Computed values

Crystal & Symmetry & System & Theory & Result & lab value \\
\hline
SnSiNSb & P3m1 & - & DFT-LDA & density of states within about 0.2 eV of the Fermi level 0.131 states/eV per atom & - \\
NASICON-type RbSn$_2$P$_3$O$_{12}$ & - & - & DFT-LDA & calculated smallest direct gap 3.517 eV & - \\
RuFe$_6$ & C2/m & - & PET-OMat-S (machine-learned potential) & lowest optical phonon at the zone centre (negative if imaginary) 107.8 cm⁻¹ & - \\
Sn$_2$GeSiO$_8$ & P3m1 & - & HSE06@PBE & calculated smallest direct gap 3.697 eV & - \\
TiNbO$_4$ & Pmn2$_1$ & - & r²SCAN & volume 11.1 Å³/atom & - \\
CoPt$_2$NiAl$_4$ & Pm & - & GGA-PBE & formation energy -0.68 eV/atom & - \\
Pt$_2$Ni$_2$GeSi$_3$ & Pm & - & GGA-PBEsol & formation energy -0.60 eV/atom & - \\
Eu$_2$Zn$_3$Ge & Pmc2$_1$ & - & PBE+U & net magnetic moment 2.39 μB/atom & - \\
YNdO$_3$ & P3m1 & under 4 GPa & GGA-PBE & lattice constant a 3.714 Å; lattice constant c 5.909 Å; density 6.614 g/cm³; mean distance to the nearest neighbour 2.307 Å; shortest distance from Y to its first shell of neighbours 2.210 Å; longest distance from Y to its first shell of neighbours 2.268 Å & - \\
SrNb$_2$O$_6$ & P4/mmm & ε$_{biax}$ = +0.75% in the (001) plane & GGA-PBEsol & strain normal to the (001) plane -0.395 % & - \\
HfZrO$_4$ & P$\bar{4}$m2 & - & vdW-DF-C09 & volume 11.1 Å³/atom & - \\
SnGeN$_2$ & P2$_1$/c & - & LAK & hole mass (harmonic mean over directions) 0.703 m_e & - \\
Na$_2$NiTiO$_4$ & P2/m & ε$_{biax}$ = +0.75% in the (100) plane & PBEsol+U & largest spin moment on one atom 1.741 μB & - \\
dolomite (CaMgC$_2$O$_6$) & - & ε$_{biax}$ = -3.6% in the (0001) plane & r²SCAN+rVV10 & volume 10.2 Å³/atom & unstrained CaMgC2O6 (R-3): volume 10.67 Å³/atom (297 K, diffraction) \\
SnGeBi$_4$S$_8$ & - & 2D form & GGA-PBEsol & mean distance to the nearest neighbour 2.720 Å; height between the outermost atoms 9.834 Å; lattice constant a 3.972 Å; lattice constant b 6.902 Å; mean distance from the S site to its first shell of neighbours 2.823 Å & - \\
RbNaH$_2$O$_2$ & Pm & -2% uniaxial deformation along [001] & GGA-PBE & volume 17.1 Å³/atom & - \\